DFT results

1. C6H18AlCl3N2 (Pnma, #62): r2SCAN+D3(BJ) mean atomic volume 9.8 A^3/atom [experiment: volume = 10.38 Å³/atom (203 K, diffraction)]
2. FePt3Ni4 (Immm, #71): MS-B86bl computed Eg 0.00 eV
3. PuSi3 (Pm-3m, #221): DFT (LDA) (remark: not the ground state) lowest optical-branch frequency at the BZ center (negative for an imaginary mode) 175.5 1/cm
4. Pt7Ge4 (Imm2, #44): MACE-MPA-0 (machine-learned potential) heat of formation -0.27 eV per atom
5. TiMo2S3Se3 (Cm, #8): r2SCAN+D3(BJ) mean distance between the titanium site and the 6 closest atoms 2.444 Å
6. Sc6InGaN8 (C2, #5): PET-OMAD-S (machine-learned potential) heat of formation -1.54 eV per atom
7. Zr2PtNi3Si4 (P-4m2): PET-OMat-S (machine-learned potential) mean atomic volume 14.3 A^3/atom
8. Ti2Co5NiAl4 (I4/mmm, #139): HISS computed Eg 0.00 eV